DFT results

Compound	Space group	Case	Functional	Remark	Result	measured
Ga7P5As2	R3m	ε_biax = +3% in the (10-10) plane	revPBE+D3	-	ΔE vs. the undeformed cell 18.58 meV atom⁻¹; mean in-plane stress σ∥ (positive = tensile) 4.355 GPa	-
Ru2Ta	Fd-3m	-	DFT (r2SCAN)	-	near-Fermi-level density of states (DOS, window half-width ≈ 0.2 eV) 1.154 states/eV per atom	-
Al3Ga3As5Sb	P3m1	-	GFN1-xTB (tight binding)	-	mean atomic volume 24 Å³/atom	-
NiLiO6Cl	P312	-	DFT (PBE)	-	calculated VBM–CBM gap 1.1 eV	-
Mg6ZnO7	R-3m	-	DFT (PBEsol)	-	average electron effective mass 0.42 m₀	-
InAlN2	P3m1	constrained to the AlGaN2 lattice	GLLB-SC	-	calculated VBM–CBM gap 2.8 eV	Al0.5In0.5N (alloy, wurtzite, P63mc): optical gap = 2.56 eV (film, sputtered on sapphire, degenerate n-type 10^20-10^21 cm-3, Burstein-Moss shifted)
breithauptite (nickel antimonide)	P6_3/mmc	-	DFT (r2SCAN)	-	mean atomic volume 17 Å³/atom	volume = 17.28 Å³/atom (diffraction)
GeSSe	-	sheet, +0.8% biaxial strain in its plane	RPBE+D3	doubtful	valence band maximum below the vacuum level 5.7 eV	-
Al7Ni3Co4	P3m1	-	SevenNet-l3i5 (machine-learned potential)	without LO-TO splitting	ω_max(Γ) 397 1/cm	-
Nb2Zr4C3N3	P3m1	-	DFT (PBE)	doubtful: it includes the strain energy of another functional's geometry	ΔE relative to the P-3m1 ordered structure (33% unlike pairs) 0.850 meV atom⁻¹	-
MgMnO2	Cm	-	DFT (PBE)	not the ground state	O-site bond length averaged over the 6 nearest neighbours 2.245 Å	-
cadmium metastannate	R3m	-	DFT (r2SCAN)	-	lattice parameter along the a axis 3.513 Å; c-axis length 18.87 Å; D_calc 6.893 g/cm3; average nearest-neighbor distance 2.143 Å; shortest interatomic distance involving Sn 2.079 Å	CdSnO3 (perovskite type, Pnma): density = 7.615 g/cm³ (X-ray cell volume)